Calculated properties

Bi3SbS4Br4 in P1, -1.2% (100) biaxial strain | SevenNet-0+D3(BJ) (machine-learned potential) | V/N 27 A^3/atom
KLi2VO4 in I-42m | r2SCAN | V/N 12 A^3/atom
Sr2HfS4 in Pbam, +1% uniaxial strain along [010] | r2SCAN | V/N 25 A^3/atom
IBrCl2 in P-1, pressure: 2 GPa | rVV10 | V/N 28 A^3/atom
ScTaO4 in I-4m2 | r2SCAN | V/N 13 A^3/atom
ordered Ga0.25Al0.75As0.5P0.25Sb0.25 in Cm | HSE12s | V/N 24 A^3/atom
Au3Cu in I4/mmm, +2.4% (100) biaxial strain | r2SCAN | V/N 16 A^3/atom [lab value: unstrained Au3Cu (Pm-3m): volume 15.58 Å³/atom (diffraction)]
delafossite AgInO2 in R-3m, +1% uniaxial strain along [11-20] | r2SCAN | V/N 15 A^3/atom [lab value: unstrained AgInO2 (R-3m): volume 14.63 Å³/atom (diffraction)]
Ti2AlN MAX phase, -0.5% (0001) biaxial strain | CHGNet 0.3.0 (machine-learned potential) | V/N 13 A^3/atom
PbZn3TeSeS2 in Pm | r2SCAN | V/N 25 A^3/atom
Ba3Zn2Sb4 in C2/m | HSE06 | V/N 34 A^3/atom
Ag2AuCu in P4/mmm | PBEsol | V/N 15 A^3/atom
TiRu2Pt2Al3 in P4mm | HSE06 | V/N 14 A^3/atom
AgAlSnS4 in I-4 | BEEF-vdW | V/N 25 A^3/atom
In2AlP2As in I-4m2, +1.6% (001) biaxial strain | r2SCAN | V/N 25 A^3/atom
Pb4SnS3Se2 in Imm2, -2% biaxial strain in the (100) plane | HSE06 | V/N 27 A^3/atom
GaAl5N6 in P3m1, -1% uniaxial strain along [0001] | PET-OMat-S (machine-learned potential) | V/N 11 A^3/atom
MgNi2Si2 in I4/mmm | PBEsol | V/N 14 A^3/atom
FeGe2 in Fmmm | PBEsol | V/N 14 A^3/atom
Na2NiZnO4 in P2/m, uniaxial strain ε = +2.4% along [100] | r2SCAN | V/N 10 A^3/atom
ordered Ge0.5Si3.5C in R3m, pressure: 4 GPa | r2SCAN | V/N 16 A^3/atom
Ga2O3 in P63/mmc | SCAN+rVV10 | V/N 10 A^3/atom [lab value: Ga2O3 (C2/m): volume 10.44 Å³/atom (273 K, diffraction)]
WTaSi2C4 in P3m1 | SevenNet-0 (machine-learned potential) | V/N 12 A^3/atom
ScPt2Cd in I-4m2 | AM05 | V/N 17 A^3/atom
SrLa2Te2F4 in I4/mmm | r2SCAN | V/N 21 A^3/atom
AgAl2B6 in P6/mmm | r2SCAN | V/N 9 A^3/atom
ordered Mg0.5Cd0.5SnPAs in P1 | r2SCAN | V/N 27 A^3/atom
TiAgGa in Amm2 | MS-B86bl | V/N 16 A^3/atom
Hf2ZrSnSe8 in C2/m | rVV10 | V/N 26 A^3/atom
PdNiF6 in R-3 | WC | V/N 11 A^3/atom
Fe3Pt2Ni in P4/mmm | optPBE-vdW | V/N 13 A^3/atom
NaAgCd4Ga2Se8 in Pm | MACE-MPA-0+D3(BJ) (machine-learned potential) | V/N 27 A^3/atom